Computed values

NiFe (Imma); PBEsol; mass density: 8.808 g/cm^3; nearest-neighbor distance averaged over all atoms: 2.474 angstrom; lattice parameter along the a axis: 4.948 angstrom; lattice parameter b: 7.004 angstrom; cell length c: 4.985 angstrom [observed: NiFe (tetrataenite, P4/mmm): density 8.275 g/cm³ (calculated from cell)]
Li2CaMn3O8 (R-3m); PBE; mass density: 3.542 g/cm^3; nearest-neighbor distance averaged over all atoms: 1.912 angstrom; lattice parameter along the a axis: 5.804 angstrom; cell length c: 16.72 angstrom; mean distance d_avg of the 6 nearest atoms from the Ca site: 2.331 angstrom
Cs2NbF6 (P-3m1); PBEsol; mass density: 4.626 g/cm^3; lattice parameter along the a axis: 6.284 angstrom; cell length c: 4.961 angstrom [observed: a = 6.366, c = 5.001 Å (293 K, diffraction)]
L12 TiRh3; PBEsol; mass density: 10.80 g/cm^3; nearest-neighbor distance averaged over all atoms: 2.686 angstrom; lattice parameter along the a axis: 3.799 angstrom; mean distance d_avg of the 12 nearest atoms from the Ti site: 2.686 angstrom [observed: density 10.51 g/cm³, a = 3.823 Å (AuCu3 type, alloys with 73 to 80 at.% Rh)]
NaAgO (P4/mmm); PBE; mass density: 4.998 g/cm^3; nearest-neighbor distance averaged over all atoms: 2.186 angstrom; lattice parameter along the a axis: 3.438 angstrom; cell length c: 4.128 angstrom; mean distance d_avg of the 2 nearest atoms from the Ag site: 2.064 angstrom
HZO (HfZrO4) (C2/m), ordered, space group C2/m, 75% unlike pairs; r2SCAN; mass density: 6.550 g/cm^3; nearest-neighbor distance averaged over all atoms: 2.058 angstrom; lattice parameter along the a axis: 11.32 angstrom; lattice parameter b: 3.996 angstrom; cell length c: 7.993 angstrom; β (conventional cell): 110.7 °
WVSe3Te (P3m1); rev-vdW-DF2; mass density: 7.740 g/cm^3; nearest-neighbor distance averaged over all atoms: 2.557 angstrom; lattice parameter along the a axis: 3.376 angstrom; cell length c: 13.03 angstrom; mean distance d_avg of the 6 nearest atoms from the V site: 2.508 angstrom
NbSi3C3Sn (P3m1); rev-vdW-DF2; mass density: 5.135 g/cm^3; nearest-neighbor distance averaged over all atoms: 2.027 angstrom; lattice parameter along the a axis: 3.091 angstrom; cell length c: 12.97 angstrom; mean distance between the Nb site and its first-shell neighbors: 2.688 angstrom
RuRh (P3m1); PBEsol; mass density: 12.62 g/cm^3; nearest-neighbor distance averaged over all atoms: 2.623 angstrom; lattice parameter along the a axis: 2.691 angstrom; cell length c: 17.12 angstrom; mean distance d_avg of the 12 nearest atoms from the Rh site: 2.676 angstrom
LiMgAlF6 (P-31c); PBE; mass density: 3.106 g/cm^3; nearest-neighbor distance averaged over all atoms: 1.876 angstrom; lattice parameter along the a axis: 4.901 angstrom; cell length c: 8.854 angstrom; mean distance d_avg of the 6 nearest atoms from the Mg site: 2.044 angstrom
palladium diselenide (PdSe2) (Pa-3), uniaxial strain ∥ [110]: -0.8%; PBEsol; mass density: 7.554 g/cm^3; nearest-neighbor distance averaged over all atoms: 2.492 angstrom; shortest Pd–X distance (X in the first shell): 2.559 angstrom; distance from Pd to its farthest first-shell neighbor: 2.577 angstrom; mean transverse strain ε_trans: 0.308 % [observed: unstrained PdSe2 (distorted pyrite-type orthorhombic, Pbca): density 6.77 g/cm³]
RuTiS4 (Cmmm); PBEsol; mass density: 4.268 g/cm^3; nearest-neighbor distance averaged over all atoms: 2.328 angstrom; lattice parameter along the a axis: 7.835 angstrom; lattice parameter b: 7.891 angstrom; cell length c: 3.488 angstrom; mean distance d_avg of the 6 nearest atoms from the Ti site: 2.381 angstrom
Cu2InGaTe4 (I-4); PBEsol; mass density: 6.070 g/cm^3; nearest-neighbor distance averaged over all atoms: 2.590 angstrom; lattice parameter along the a axis: 6.077 angstrom; cell length c: 12.18 angstrom; mean distance d_avg of the 4 nearest atoms from the Te site: 2.637 angstrom
Mg2HgSeTe2 (I-4m2); PBEsol; mass density: 5.179 g/cm^3; nearest-neighbor distance averaged over all atoms: 2.697 angstrom; lattice parameter along the a axis: 4.505 angstrom; cell length c: 18.43 angstrom; mean distance d_avg of the 4 nearest atoms from the Mg site: 2.691 angstrom
TaMo3Se5Te3 (Pm); PBE+D3(BJ); mass density: 7.961 g/cm^3; nearest-neighbor distance averaged over all atoms: 2.586 angstrom; lattice parameter along the a axis: 5.878 angstrom; lattice parameter b: 3.388 angstrom; cell length c: 13.06 angstrom; β (conventional cell): 90.00 °
zinc-blende AlP (F-43m); r2SCAN; mass density: 2.349 g/cm^3; nearest-neighbor distance averaged over all atoms: 2.370 angstrom; lattice parameter along the a axis: 5.472 angstrom; mean distance d_avg of the 4 nearest atoms from the P site: 2.370 angstrom [observed: density 2.4 g/cm³ (cubic, 300 K), a = 5.46 Å (300 K)]
NbMoS4 (P-6m2); PBE+D3(BJ); mass density: 4.900 g/cm^3; nearest-neighbor distance averaged over all atoms: 2.432 angstrom; lattice parameter along the a axis: 3.223 angstrom; cell length c: 11.94 angstrom; mean distance d_avg of the 6 nearest atoms from the Nb site: 2.449 angstrom
Ba2TiTaO6 (P4/mmm); LDA; mass density: 7.780 g/cm^3; nearest-neighbor distance averaged over all atoms: 2.146 angstrom; lattice parameter along the a axis: 3.998 angstrom; mean distance d_avg of the 6 nearest atoms from the Ti site: 2.005 angstrom
PbMnTi2O6 (P4/mmm); PBEsol; mass density: 6.551 g/cm^3; nearest-neighbor distance averaged over all atoms: 2.069 angstrom; lattice parameter along the a axis: 3.863 angstrom; cell length c: 7.710 angstrom; mean distance d_avg of the 12 nearest atoms from the Mn site: 2.676 angstrom
Cd8S2Se3Te3 (Pmm2); PBE; mass density: 6.093 g/cm^3; nearest-neighbor distance averaged over all atoms: 2.725 angstrom; lattice parameter along the a axis: 3.947 angstrom; lattice parameter b: 7.928 angstrom; cell length c: 13.79 angstrom; mean distance between the Cd site and its first-shell neighbors: 2.999 angstrom
NbTaC2 (R-3m); PBE; mass density: 11.02 g/cm^3; nearest-neighbor distance averaged over all atoms: 2.234 angstrom; lattice parameter along the a axis: 3.165 angstrom; cell length c: 15.52 angstrom; mean distance d_avg of the 6 nearest atoms from the Ta site: 2.230 angstrom
CsK3Cl4 (Pm-3m), +1.6% equibiaxial strain in (001); PBE; mass density: 2.190 g/cm^3; nearest-neighbor distance averaged over all atoms: 3.289 angstrom; shortest Cl–X distance (X in the first shell): 3.289 angstrom; distance from Cl to its farthest first-shell neighbor: 3.360 angstrom; strain perpendicular to the (001) plane: -0.548 %
Mn2FeCo9 (P4/mmm); PBE; mass density: 8.634 g/cm^3; nearest-neighbor distance averaged over all atoms: 2.497 angstrom; lattice parameter along the a axis: 3.545 angstrom; cell length c: 10.65 angstrom; mean distance d_avg of the 12 nearest atoms from the Co site: 2.508 angstrom
SiNb3C2N2 (P-6m2); PBE; mass density: 7.021 g/cm^3; nearest-neighbor distance averaged over all atoms: 2.140 angstrom; lattice parameter along the a axis: 2.987 angstrom; cell length c: 10.98 angstrom; mean distance d_avg of the 6 nearest atoms from the Si site: 2.095 angstrom
NbSiC2 (P63mc); PBEsol; mass density: 4.955 g/cm^3; nearest-neighbor distance averaged over all atoms: 1.955 angstrom; lattice parameter along the a axis: 3.186 angstrom; mean distance d_avg of the 4 nearest atoms from the Nb site: 2.069 angstrom
ReSSe (P-6m2); PBE+D3(BJ); mass density: 9.169 g/cm^3; nearest-neighbor distance averaged over all atoms: 2.466 angstrom; lattice parameter along the a axis: 3.176 angstrom; cell length c: 12.33 angstrom; mean distance d_avg of the 6 nearest atoms from the Re site: 2.466 angstrom
Sr2STe (R-3m); PBEsol; mass density: 4.463 g/cm^3; nearest-neighbor distance averaged over all atoms: 3.099 angstrom; lattice parameter along the a axis: 4.434 angstrom; cell length c: 21.96 angstrom; mean distance d_avg of the 6 nearest atoms from the Sr site: 3.150 angstrom
Sr2In2AlPb (P3m1); PBE; mass density: 5.745 g/cm^3; nearest-neighbor distance averaged over all atoms: 3.103 angstrom; lattice parameter along the a axis: 4.977 angstrom; mean distance d_avg of the 3 nearest atoms from the Al site: 2.901 angstrom
HfNbTi2O8 (Cmmm); r2SCAN; mass density: 6.034 g/cm^3; nearest-neighbor distance averaged over all atoms: 1.994 angstrom; lattice parameter along the a axis: 6.634 angstrom; lattice parameter b: 6.676 angstrom; cell length c: 6.153 angstrom; mean distance d_avg of the 6 nearest atoms from the Nb site: 2.003 angstrom
α-CTa2; PBEsol; mass density: 15.19 g/cm^3; nearest-neighbor distance averaged over all atoms: 2.180 angstrom; lattice parameter along the a axis: 3.097 angstrom; cell length c: 4.923 angstrom; mean distance d_avg of the 3 nearest atoms from the Ta site: 2.180 angstrom [observed: density 15.05 g/cm³ (Mo2C type, x-ray), a = 3.104, c = 4.939 Å (anti-CdI2 type, neutron powder diffraction)]
CaHfCd4Sb4 (P2/m); PBEsol; mass density: 7.328 g/cm^3; nearest-neighbor distance averaged over all atoms: 2.921 angstrom; lattice parameter along the a axis: 6.977 angstrom; lattice parameter b: 5.043 angstrom; cell length c: 7.446 angstrom; β (conventional cell): 92.08 °
rock-salt ScN (Fm-3m), -3% biaxial strain in the (001) plane; PBE; mass density: 4.458 g/cm^3; nearest-neighbor distance averaged over all atoms: 2.188 angstrom; shortest N–X distance (X in the first shell): 2.188 angstrom; distance from N to its farthest first-shell neighbor: 2.295 angstrom; strain perpendicular to the (001) plane: 1.748 % [observed: unstrained ScN (B1, Fm-3m): density 4.21 g/cm³]